[DFT-LDA] B2 MgAu (Pm-3m): volume = 16.9 Å³/atom; vs experimental value: volume = 17.31 Å³/atom (diffraction)
[DFT (PBEsol)] Hf2 O8 Si1 Sn1 (I4̄m2), (001)-plane biaxial strain: +2%: volume = 12.3 Å³/atom
[DFT (PBE)] strontium gold zirconium selenide SrAu₂ZrSe₄ (Imm2): volume = 28.1 Å³/atom
[DFT-LDA] strontium tantalum niobium oxide SrTaNb₂O₆ (Amm2), under uniaxial strain of +0.8% in the [001] direction: volume = 12.3 Å³/atom